Computed values

According to r²SCANh, triclinic GdAg7NbV7O8F32 (space group P1) (remark: the magnetic order is undecided) has a maximum local moment m_max of 6.87 μB, a spontaneous magnetization of 0.14 T and an energy change from FM to the most stable non-FM ordering of 0.0 meV per magnetic atom.
At the r²SCAN level, Eu3GaO (space group P4/mbm) shows a maximum local moment m_max of 6.69 μB, a spontaneous magnetization of 0.00 T, a magnitude of the spin polarization at the Fermi level of 0.00 % and an energy change from FM to the most stable non-FM ordering of -10 meV per magnetic atom.
According to r²SCAN+U, monoclinic Ni16CrSi7O32 (space group Cm) has a maximum local moment m_max of 1.72 μB, a spontaneous magnetization of 0.00 T and an energy change from FM to the most stable non-FM ordering of -11 meV per magnetic atom.
At the r²SCAN level, orthorhombic Mn2Co2NiGeSb (space group Pmn21) shows a maximum local moment m_max of 3.70 μB, a spontaneous magnetization of 1.11 T, a magnitude of the spin polarization at the Fermi level of 38 % and an energy change from FM to the most stable non-FM ordering of 15 meV per magnetic atom.
At the r²SCAN level, orthorhombic iron gallium boride Fe2GaB2 (space group Cmmm) shows a maximum local moment m_max of 1.57 μB, a spontaneous magnetization of 0.77 T, a magnitude of the spin polarization at the Fermi level of 37 % and an energy change from FM to the most stable non-FM ordering of 5.9 meV per magnetic atom.
At the r²SCAN+U level, orthorhombic lithium iron aluminum oxide Li3FeAl2O6 (space group Pna21) shows a maximum local moment m_max of 3.80 μB, a spontaneous magnetization of 0.00 T and an energy change from FM to the most stable non-FM ordering of -2 meV per magnetic atom.
According to r²SCAN, TiWBi (space group P4/nmm) (remark: the magnetic order is undecided) has a maximum local moment m_max of 0.26 μB, a spontaneous magnetization of 0.06 T, a magnitude of the spin polarization at the Fermi level of 13 % and an energy change from FM to the most stable non-FM ordering of 0.0 meV per magnetic atom.
According to r²SCAN+U+rVV10, triclinic magnesium vanadium oxide MgV3O6 (space group P1) has a maximum local moment m_max of 1.46 μB, a spontaneous magnetization of 0.00 T and an energy change from FM to the most stable non-FM ordering of -14 meV per magnetic atom.
According to r²SCAN, Rh3RuO6 (space group R3) has a maximum local moment m_max of 0.60 μB, a spontaneous magnetization of 0.00 T and an energy change from FM to the most stable non-FM ordering of -2 meV per magnetic atom.
According to r²SCAN, cubic molybdenum cobalt germanide MoCoGe (space group F-43m) has a maximum local moment m_max of 0.54 μB, a spontaneous magnetization of 0.26 T, a magnitude of the spin polarization at the Fermi level of 95 % and an energy change from FM to the most stable non-FM ordering of 26 meV per magnetic atom.
According to r²SCAN, tetragonal TiNbRh2 intermetallic (space group I4/mmm) (remark: the magnetic order is undecided) has a maximum local moment m_max of 0.29 μB, a spontaneous magnetization of 0.00 T, a magnitude of the spin polarization at the Fermi level of 0.00 % and an energy change from FM to the most stable non-FM ordering of -1 meV per magnetic atom.
At the r²SCAN level, cubic barium ruthenium tantalum oxide Ba2RuTaO6 (space group Fm-3m) shows a maximum local moment m_max of 0.61 μB, a spontaneous magnetization of 0.09 T, a magnitude of the spin polarization at the Fermi level of 100 % and an energy change from FM to the most stable non-FM ordering of 39 meV per magnetic atom.
According to r²SCAN, LiNdCo26Ni14InAl3B12 (space group R3m) (remark: 4f moments left out) has a maximum local moment m_max of 1.60 μB, a spontaneous magnetization of 0.78 T, a magnitude of the spin polarization at the Fermi level of 37 % and an energy change from FM to the most stable non-FM ordering of 11 meV per magnetic atom.
At the r²SCAN level, tetragonal manganese nickel antimonide Mn4NiSb4 (space group I4/m) shows a maximum local moment m_max of 3.77 μB, a spontaneous magnetization of 0.00 T, a magnitude of the spin polarization at the Fermi level of 0.00 % and an energy change from FM to the most stable non-FM ordering of -48 meV per magnetic atom.
According to r²SCAN+U, tetragonal magnesium manganese hafnium oxide MgMnHfO4 (space group P4122) has a maximum local moment m_max of 4.09 μB, a spontaneous magnetization of 0.00 T and an energy change from FM to the most stable non-FM ordering of -9 meV per magnetic atom.
At the r²SCAN+U level, monoclinic manganese iron oxide MnFeO2 (space group C2/m) shows a maximum local moment m_max of 4.24 μB, a spontaneous magnetization of 0.00 T and an energy change from FM to the most stable non-FM ordering of -59 meV per magnetic atom.
According to r²SCAN+U, rhombohedral lithium nickel oxide Li2Ni23O24 (space group R-3m) has a maximum local moment m_max of 1.67 μB, a spontaneous magnetization of 0.05 T and an energy change from FM to the most stable non-FM ordering of -104 meV per magnetic atom.
At the r²SCAN level, tetragonal titanium niobium oxide Ti2NbO3 (space group P4/mmm) (remark: the magnetic order is undecided) shows a maximum local moment m_max of 0.08 μB, a spontaneous magnetization of 0.05 T, a magnitude of the spin polarization at the Fermi level of 9 % and an energy change from FM to the most stable non-FM ordering of 1 meV per magnetic atom.
According to r²SCAN+rVV10, rhombohedral sodium titanium oxide NaTi5O4 (space group R3m) (remark: the magnetic order is undecided) has a maximum local moment m_max of 0.41 μB, a spontaneous magnetization of 0.06 T, a magnitude of the spin polarization at the Fermi level of 5 % and an energy change from FM to the most stable non-FM ordering of 0.0 meV per magnetic atom.
At the r²SCAN level, hexagonal Laves phase ScFe2 (space group P63/mmc) shows a maximum local moment m_max of 2.49 μB, a spontaneous magnetization of 0.91 T, a magnitude of the spin polarization at the Fermi level of 50 % and an energy change from FM to the most stable non-FM ordering of 102 meV per magnetic atom. In the lab, it shows a net moment of 0.773 μB/atom (at 4 K, from magnetisation isotherms, on a powder).
At the r²SCAN level, trigonal cobalt copper carbide Co3Cu5C (space group P-3m1) shows a maximum local moment m_max of 1.93 μB, a spontaneous magnetization of 0.00 T, a magnitude of the spin polarization at the Fermi level of 0.00 % and an energy change from FM to the most stable non-FM ordering of -9 meV per magnetic atom.
According to r²SCAN, KNa11Rh6F36 (space group P1) (remark: the magnetic order is undecided) has a maximum local moment m_max of 0.59 μB, a spontaneous magnetization of 0.09 T and an energy change from FM to the most stable non-FM ordering of 0.0 meV per magnetic atom.
According to r²SCAN, tetragonal TiFeCo2 intermetallic (space group P4/mmm) has a maximum local moment m_max of 3.14 μB, a spontaneous magnetization of 1.34 T, a magnitude of the spin polarization at the Fermi level of 36 % and an energy change from FM to the most stable non-FM ordering of 11 meV per magnetic atom.
According to r²SCAN, Ti2PdBi (space group I4/mmm) (remark: the magnetic order is undecided) has a maximum local moment m_max of 0.85 μB, a spontaneous magnetization of 0.28 T, a magnitude of the spin polarization at the Fermi level of 55 % and an energy change from FM to the most stable non-FM ordering of 1.3 meV per magnetic atom.
At the r²SCAN level, rhombohedral Ni3Pt7 intermetallic (space group R-3m) (remark: the magnetic order is undecided) shows a maximum local moment m_max of 1.06 μB, a spontaneous magnetization of 0.33 T, a magnitude of the spin polarization at the Fermi level of 25 % and an energy change from FM to the most stable non-FM ordering of 0.0 meV per magnetic atom.
At the r²SCAN level, tetragonal LiFePt2 intermetallic (space group P4/mmm) shows a maximum local moment m_max of 3.45 μB, a spontaneous magnetization of 0.88 T, a magnitude of the spin polarization at the Fermi level of 48 % and an energy change from FM to the most stable non-FM ordering of 5 meV per magnetic atom.
At the r²SCAN+rVV10 level, monoclinic Ni2Pt4AgAu3 intermetallic (space group C2/m) (remark: the magnetic order is undecided) shows a maximum local moment m_max of 1.10 μB, a spontaneous magnetization of 0.00 T, a magnitude of the spin polarization at the Fermi level of 0.00 % and an energy change from FM to the most stable non-FM ordering of -2 meV per magnetic atom.
At the r²SCAN+U level, triclinic Mg6Cr2RhV9O24 (space group P-1) shows a maximum local moment m_max of 2.41 μB, a spontaneous magnetization of 0.31 T and an energy change from FM to the most stable non-FM ordering of -16 meV per magnetic atom.
According to r²SCAN, trigonal strontium zinc manganese fluoride Sr7ZnMn16F48 (space group P31m) (remark: the magnetic order is undecided) has a maximum local moment m_max of 4.25 μB, a spontaneous magnetization of 0.43 T and an energy change from FM to the most stable non-FM ordering of 0.0 meV per magnetic atom.
At the r²SCAN+U+rVV10 level, monoclinic MnAs2O4 (space group P21/c) shows a maximum local moment m_max of 4.04 μB, a spontaneous magnetization of 0.00 T and an energy change from FM to the most stable non-FM ordering of -58 meV per magnetic atom.
At the r²SCAN level, CrC (space group Fm-3m) shows a maximum local moment m_max of 1.92 μB, a spontaneous magnetization of 1.24 T, a magnitude of the spin polarization at the Fermi level of 71 % and an energy change from FM to the most stable non-FM ordering of 42 meV per magnetic atom.
According to r²SCAN, hexagonal CsNb5W4Si18N36 (space group P-6) has a maximum local moment m_max of 0.13 μB, a spontaneous magnetization of 0.01 T and a magnitude of the spin polarization at the Fermi level of 5 %.